First-principles data

1. Ir3Fe (space group Pm-3m): PET-OMat-S (machine-learned potential) average volume per atom 13.9 Å³/atom
2. InAu6Sb (space group Pmm2), -3% uniaxial strain along [100]: DFT-PBEsol strain energy 2.392 meV/atom, uniaxial stress (+ tensile, − compressive) -1.192 GPa
3. Co3Mn (space group P6_3/mmc), +1% biaxial strain in the (0001) plane: DFT-r2SCAN (remark: doubtful) average volume per atom 11.8 Å³/atom
4. PdTe (space group F-43m): WC (remark: doubtful: it includes the strain energy of another functional's geometry) E − E(P63/mmc) 271.6 meV/atom
5. Re2GaC (space group C2/m): DFT (LDA) (remark: doubtful: it includes the strain energy of another functional's geometry) E − E(P63/mmc) -19.90 meV/atom
6. tetrataenite (FeNi), +3.38% shear strain between [001] and [100]: DFT-r2SCAN net spin moment 1.76 μB/atom; vs observed: unstrained FeNi (alloy, Fm-3m): saturation moment per atom = 1.64 μB (magnetic induction)
7. Nb10Mo (space group C2/m), at 6 GPa: DFT-PBEsol average volume per atom 16.8 Å³/atom
8. MgSiO3 post-perovskite (space group Cmcm), -3% biaxial strain in the (001) plane: PET-OMAD-S (machine-learned potential) strain energy 24.80 meV/atom, mean biaxial stress (tension positive) -17.19 GPa
9. Ni4MnSc (space group F-43m): AM05 net spin moment 0.88 μB/atom
10. BN (space group F-43m), -1% biaxial strain in the (111) plane: DFT (LDA) average volume per atom 5.7 Å³/atom; vs observed: unstrained BN (F-43m): volume = 5.91 Å³/atom (diffraction)
11. MoAs2 (space group C2/m), +1% biaxial strain in the (010) plane: DFT-PBEsol average volume per atom 16.8 Å³/atom; vs observed: unstrained MoAs2 (C2): volume = 16.77 Å³/atom (diffraction)
12. SnMo2Se6 (space group Cm), -2.4% biaxial strain in the (001) plane: r2SCAN+D3(BJ) first-shell Mo bond distance (max.) 2.583 Å, perpendicular strain ε⊥ along the (001) normal 1.234 %
13. Ga4Pd2Cu2Y3 (space group Cm): DFT-r2SCAN average volume per atom 18.4 Å³/atom
14. LiSb3O4Br2 (space group Amm2): DFT-r2SCAN hole eff. mass (directional harmonic avg.) 0.893 m_e
15. MnFePtNi5 (space group Amm2), +3% uniaxial strain along [100]: DFT-HSE06 net spin moment 1.44 μB/atom
16. A15 PtV3 (space group Pm-3n): DFT-HSE06 near-Fermi-level density of states (DOS, window half-width ≈ 0.2 eV) 0.850 states/eV per atom
17. In3AlRh2Cu2Fe4Hf4 (space group Fmm2): DFT-r2SCAN (remark: not the ground state) average volume per atom 15.8 Å³/atom
18. C6H8Al2O4 (space group P-1), -1% uniaxial strain along [001]: G0W0+BSE binding energy of the lowest zero-momentum exciton 1.407 eV, spectral position of the lowest-energy bright exciton 4.410 eV, refractive index at 589 nm including excitonic effects 1.779
19. In3AgAs2Te2 (space group P-4m2), +1.5% shear strain between [001] and [100]: DFT-HSE06 (remark: doubtful: the gap is so narrow that the bands may be crossed or inverted) theoretical band gap Eg 0.10 eV
20. Ti4Y3GdO12 (space group Pm): DFT-PBEsol (remark: not the ground state) density ρ 5.929 g cm⁻³, mean distance to the closest neighbouring atom 2.056 Å, lattice parameter a 5.283 Å, b 7.595 Å, unit-cell parameter c 5.636 Å, β (conventional cell) 90.02 °
21. Bi4Sc2Ba3 (space group C2/m), +0.75% biaxial strain in the (100) plane: DFT-r2SCAN first-shell Sc bond distance (max.) 3.021 Å, perpendicular strain ε⊥ along the (100) normal -0.576 %
22. La2Ni2In (space group P4/mbm): DFT-r2SCAN average volume per atom 22.5 Å³/atom
23. SnAg3Ni12 (space group P4/mmm): TM net spin moment 0.29 μB/atom
24. Ba2Pd4AuBi3 (space group P-4m2): r2SCAN+SOC average volume per atom 25.5 Å³/atom